According to PBEsol+SOC, LiRuGa2 (No. 225) has a volume of 13 Å³/atom. Experimentally, LiRuGa2 (Fm-3m) has a volume of 14.03 Å³/atom (diffraction).
According to optB88-vdW, WC-type tungsten mononitride (ε_biax = -1.2% in the (0001) plane) has a volume of 10 Å³/atom. When unstrained WN (P-6m2) is measured, the volume is 10.23 Å³/atom (diffraction).
At the PET-MAD-S 1.6 (machine-learned potential) level, TiNbCSi (No. 160) shows a volume of 13 Å³/atom.
At the SevenNet-0 (machine-learned potential) level, Mn3NiCu2Al6 (No. 10) (P = 3 GPa) shows a volume of 13 Å³/atom.
At the GFN1-xTB (tight binding) level, platinum disulfide (No. 164) (ε_[1-100] = -0.8%, uniaxial) shows a volume of 16 Å³/atom. As measured, unstrained PtS2 (P-3m1) has a volume of 18.26 Å³/atom (diffraction).
According to PET-OMAD-S (machine-learned potential), HfCu (No. 166) has a volume of 17 Å³/atom.
According to rev-vdW-DF2, Ge2InSbTe5 (No. 156) (ε_[1-100] = +3%, uniaxial) has a volume of 31 Å³/atom.
At the r2SCAN+D3(BJ) level, molybdenum ditelluride (No. 11) (ε_[010] = -1%, uniaxial) shows a volume of 26 Å³/atom. In the lab, unstrained MoTe2 (P63/mmc) shows a volume of 24.96 Å³/atom (diffraction).
At the PBEsol level, GeSiO4 (P321) (-1% uniaxial strain along [0001]) shows a volume of 17 Å³/atom.
According to PET-OMat-S+D3(BJ) (machine-learned potential), Mo4Te3S5 (No. 8) (ε_biax = -0.5% in the (100) plane) has a volume of 20 Å³/atom.
At the PBEsol+D3(BJ) level, enargite Cu3AsS4 (ε_biax = +1.6% in the (001) plane) shows a volume of 18 Å³/atom. In experiments on unstrained Cu3AsS4 (Pmn21), the volume is 18.27 Å³/atom (diffraction).
At the PBE level, rutile tungsten dioxide (No. 136) (ε_biax = +1.2% in the (001) plane) shows a volume of 11 Å³/atom. In the lab, unstrained WO2 (P21/c) shows a volume of 11.09 Å³/atom (diffraction).
According to SevenNet-l3i5 (machine-learned potential), MgIn3 (No. 123) (initial structure: P4/mmm) has a volume of 26 Å³/atom.
According to PBE, Ge2N2O (No. 36) (ε_biax = +1% in the (001) plane) has a volume of 15 Å³/atom. In experiments on unstrained Ge2N2O (Cmc21), the volume is 13.68 Å³/atom (diffraction).
According to PBE+U, Li3FeP2O8 (No. 11) has a volume of 10 Å³/atom.
At the PBEsol level, Al2ScIn3N6 (No. 5) shows a volume of 11 Å³/atom.
At the PBEsol+U level, Li6HgO4 (No. 137) shows a volume of 10 Å³/atom.
According to PBEsol, TaNbGe (P3m1) has a volume of 18 Å³/atom.
At the SevenNet-0 (machine-learned potential) level, Ca2ZrTiO6 (No. 123) shows a volume of 13 Å³/atom.
At the PBE level, SiSn (R3m) shows a volume of 28 Å³/atom.
According to PBEsol, TaNbCN (No. 8) has a volume of 11 Å³/atom.
According to r2SCAN, Au3Se2 (No. 113) has a volume of 23 Å³/atom.
At the r2SCAN level, zirconium titanate (No. 13) shows a volume of 13 Å³/atom.
According to PBEsol, MnFePtCo (No. 99) has a volume of 13 Å³/atom.